CsCl-type TaMo (+3.6% shear strain between [001] and [110]) was studied in DFT-PBEsol (remark: without LO-TO splitting), where its highest phonon wavenumber at q = 0 (without LO–TO splitting) equals 235 cm-1.
MnFe3 [Cmmm, #65] was studied in SevenNet-0 (machine-learned potential) (remark: without LO-TO splitting), where its highest phonon wavenumber at q = 0 (without LO–TO splitting) equals 239 cm-1.
InGaSe2 [P4/mmm, #123] (+1.5% biaxial strain in the (001) plane) was studied in PET-OMAD-S (machine-learned potential) (remark: without LO-TO splitting), where its highest phonon wavenumber at q = 0 (without LO–TO splitting) equals 166 cm-1.
Within SevenNet-l3i5 (machine-learned potential), FeCoPt3Ni3 [P-4m2] (remark: without LO-TO splitting) is found to have a highest phonon wavenumber at q = 0 (without LO–TO splitting) of 275 cm-1.
Within DFT-PBEsol, wurtzite MgSe (remark: without LO-TO splitting) is found to have a highest phonon wavenumber at q = 0 (without LO–TO splitting) of 289 cm-1.
Within PET-OMat-S (machine-learned potential), MnIn2O4 [Fd-3m, #227] (+1.5% biaxial strain in the (001) plane) (remark: without LO-TO splitting) is found to have a highest phonon wavenumber at q = 0 (without LO–TO splitting) of 542 cm-1.
Within DFT-PBEsol, Tl2FBr [P4/mmm] (remark: without LO-TO splitting) is found to have a highest phonon wavenumber at q = 0 (without LO–TO splitting) of 94 cm-1.
Mg2MoN2Br [P-6m2, #187] was studied in PET-MAD-S 1.6 (machine-learned potential) (remark: without LO-TO splitting), where its highest phonon wavenumber at q = 0 (without LO–TO splitting) equals 633 cm-1.
Within DFT-PBE, Na2PtO2 [Immm, #71] (+1.5% uniaxial strain along [001], other dimensions held) (remark: without LO-TO splitting) is found to have a highest phonon wavenumber at q = 0 (without LO–TO splitting) of 522 cm-1.
Within PET-OMAD-S (machine-learned potential), NaLiSc2Te4 [P4/mmm, #123] (remark: without LO-TO splitting) is found to have a highest phonon wavenumber at q = 0 (without LO–TO splitting) of 262 cm-1.
AlInGa2O6 [P-3m1, #164] was studied in DFT-PBE (remark: without LO-TO splitting), where its highest phonon wavenumber at q = 0 (without LO–TO splitting) equals 659 cm-1.
Hf2ZrNbS8 [P-4m2, #115] was studied in MACE-MPA-0 (machine-learned potential) (remark: without LO-TO splitting), where its highest phonon wavenumber at q = 0 (without LO–TO splitting) equals 321 cm-1.
In experiments on unstrained Sb2Te3 (rhombohedral, R-3m), the highest zone-centre phonon is 165 cm⁻¹ (Raman spectroscopy). Within PBE+D3(BJ), Sb2Te3 [R-3m, #166] (-1.5% uniaxial strain along [11-20]) (remark: without LO-TO splitting) is found to have a highest phonon wavenumber at q = 0 (without LO–TO splitting) of 170 cm-1.
InGa3AlP5 [R3m, #160] (+2.25% biaxial strain in the (0001) plane) was studied in DFT-PBEsol (remark: without LO-TO splitting), where its highest phonon wavenumber at q = 0 (without LO–TO splitting) equals 442 cm-1.
In the lab, unstrained LiH2N (I-4) shows a highest zone-centre phonon of 3332 cm⁻¹ (asymmetric N-H stretch). tetragonal LiH2N (-3% biaxial strain in the (110) plane) was studied in DFT-r2SCAN (remark: without LO-TO splitting), where its highest phonon wavenumber at q = 0 (without LO–TO splitting) equals 3523 cm-1.
CuPt-ordered InGaAs2 [R3m, #160] was studied in DFT-PBE (remark: without LO-TO splitting), where its highest phonon wavenumber at q = 0 (without LO–TO splitting) equals 235 cm-1.